Computed values

According to DFT-PBEsol, In5AlAs6 (Cm, No. 8) (uniaxially strained by -1% along [010]) has a mean atomic volume of 27.0 Å3/atom.
According to DFT-PBEsol, Ni3Pt3Fe2 (Pmm2, No. 25) ((001)-plane biaxial strain: +1.6%) has a mean atomic volume of 12.8 Å3/atom.
According to DFT-PBE, InGaAlSb3 (P3m1) has a mean atomic volume of 32.2 Å3/atom.
At the PET-OMAD-S (machine-learned potential) level, GeSi2N4 (Cc) shows a mean atomic volume of 10.2 Å3/atom.
At the DFT-PBEsol level, Rb4Br3Cl (Im-3m) shows a mean atomic volume of 32.8 Å3/atom.
According to DFT-PBEsol, L12 Ni3Pt (Pm-3m, No. 221) has a mean atomic volume of 11.7 Å3/atom.
According to PBE+D3(BJ), Bi2TaScCl2 (P2/m, No. 10) has a mean atomic volume of 24.1 Å3/atom.
According to DFT-PBE, CoAgO4 (Amm2, No. 38) has a mean atomic volume of 10.8 Å3/atom.
At the GFN1-xTB (tight binding) level, PbSi7 (Pm, No. 6) shows a mean atomic volume of 24.1 Å3/atom.
At the CHGNet 0.3.0 (machine-learned potential) level, Cd3PAs (P3m1, No. 156) (at 2 GPa) shows a mean atomic volume of 23.5 Å3/atom.
At the DFT-PBE level, zinc-blende GaN (at 4.5 GPa) shows a mean atomic volume of 11.5 Å3/atom. Experiment gives GaN (P63mc) at ambient pressure a volume of 11.52 Å³/atom (diffraction).
At the DFT-PBEsol level, nitratine (NaNO3) shows a mean atomic volume of 12.4 Å3/atom. In experiments on NaNO3 (R-3c), the volume is 12.48 Å³/atom (293 K, diffraction).